Compound; Space group; System; experiment; Functional; Remark; V/N [Å3/atom]
HgZn2SeTe2; P3m1, no. 156; -; -; r2SCAN; -; 28.7
Mn6GaSn2Si3; Cmmm; at 16 GPa; -; HSE03; doubtful: the cell isn't fully relaxed; 12.2
Ba2AuO2I; R-3m, no. 166; -; -; PBEsol; -; 27.8
CsHSe; P21/m, no. 11; -; -; r2SCAN; -; 34.3
Li2PtO3; C2/m, no. 12; +1.5% [100] uniaxial strain; -; r2SCAN; -; 9.3
MgTiTa; P4/nmm, no. 129; -; -; MACE-MPA-0 (machine-learned potential); -; 19.6
Sb2O5; Fdd2, no. 43; (001) plane strained biaxially by +2%; unstrained Sb2O5 (C2/c): volume 11.37 Å³/atom (diffraction); PBEsol; doubtful: two programs disagree under PBEsol; 14.1
Mg2Ru2P; P4/mbm, no. 127; -; -; HSE06; -; 15.4